With r2SCANh+SOC, we obtain for distrontium stannate (Sr2SnO4) (Cmce, orthorhombic) (pressurized to 5 GPa) a theoretical band gap of 4.95 eV. In the lab, Sr2SnO4 (Cmce) at ambient pressure shows an optical gap of 4.6 eV (roughly, at an unstated temperature, by optical absorption).
Calculations on cadmium monoxide (CdO) (Fm-3m, cubic) (biaxially strained by -1.2% in the (001) plane) with hybrid DFT (HSE06) yield a theoretical band gap of 0.85 eV. Measurements on unstrained CdO (Fm-3m) find an optical gap of 2.2 eV.